formula, space group, functional, remark, result, observed
Fe3Ti2Sb2, "R3m, No. 160", DFT (r2SCAN), doubtful, mean electron effective mass 3.40 m_e, -
rutile-type SiO2, -, rigid-ion Morse (force field), -, volume 8.4 Å³/atom, volume 7.75 Å³/atom (diffraction)